Calculated properties

- ordered Ta0.5Nb0.5C (P-3m1): PBE V/N 11.9 Å³/atom
- cubic barium fluoride (Fm-3m): PBEsol (remark: without LO-TO splitting) maximum zone-center phonon frequency (no LO-TO splitting) 243 cm-1; vs lab value: highest zone-centre phonon 240.9 cm⁻¹ (fluorite, single crystal, 300 K, Raman spectroscopy)
- vacancy-ordered double perovskite cesium tellurium iodide, under an applied pressure of 1.5 GPa: r2SCAN (remark: without LO-TO splitting) maximum zone-center phonon frequency (no LO-TO splitting) 166 cm-1
- defect chalcopyrite zinc thiogallate: PET-MAD-S 1.6+D3(BJ) (machine-learned potential) lattice thermal conductivity at 300 K, averaged over x, y and z 13.90 W m⁻¹ K⁻¹, κL perpendicular to c at 300 K 12.79 W m⁻¹ K⁻¹, c-axis κ_lat at 300 K 16.13 W m⁻¹ K⁻¹, average lattice thermal conductivity of the isotopically pure crystal at 300 K 14.38 W m⁻¹ K⁻¹
- hcp magnesium, (0001) biaxial strain, ε = -1.5%: r2SCAN ρλ figure of merit for basal-plane transport 11.51 10⁻¹⁶ Ω m², c-axis resistivity scaling figure of merit (ρ0λ) 9.249 10⁻¹⁶ Ω m², elastic strain energy 3.170 meV/atom, direction-averaged in-plane stress σip (positive for tension) -1.247 GPa
- GaHSiSr (P3m1): HSE06@PBE computed electronic band gap 0.85 eV
- thallium chloride (Fm-3m): WC reciprocal of the direction-averaged inverse hole effective mass 0.413 m₀; vs lab value: TlCl (CsCl structure, Pm-3m): hole mass 0.98 m_e (along perpendicular, polaron mass, X point)
- cubic SrF2 (Fm-3m), +0.75% biaxial strain in the (110) plane: vdW-DF-cx (remark: doubtful) reciprocal of the direction-averaged inverse hole effective mass 2.140 m₀